L10 TiAl, +1.2% (100) biaxial strain | MACE-MPA-0 (machine-learned potential) | volume 16.4 Å³/atom
ordered ZnSe₀.₄Te₀.₆ (No. 160) | PET-OMat-S (machine-learned potential) | volume 27.2 Å³/atom
ordered Sn₁.₅Si₁.₅N₄ (No. 6), +2.4% (010) biaxial strain | r²SCAN | volume 13.8 Å³/atom
trigonal Te (No. 152), -3% (0001) biaxial strain | LDA | volume 30.3 Å³/atom; vs experimental value: unstrained Te (P3121): volume = 33.99 Å³/atom (diffraction)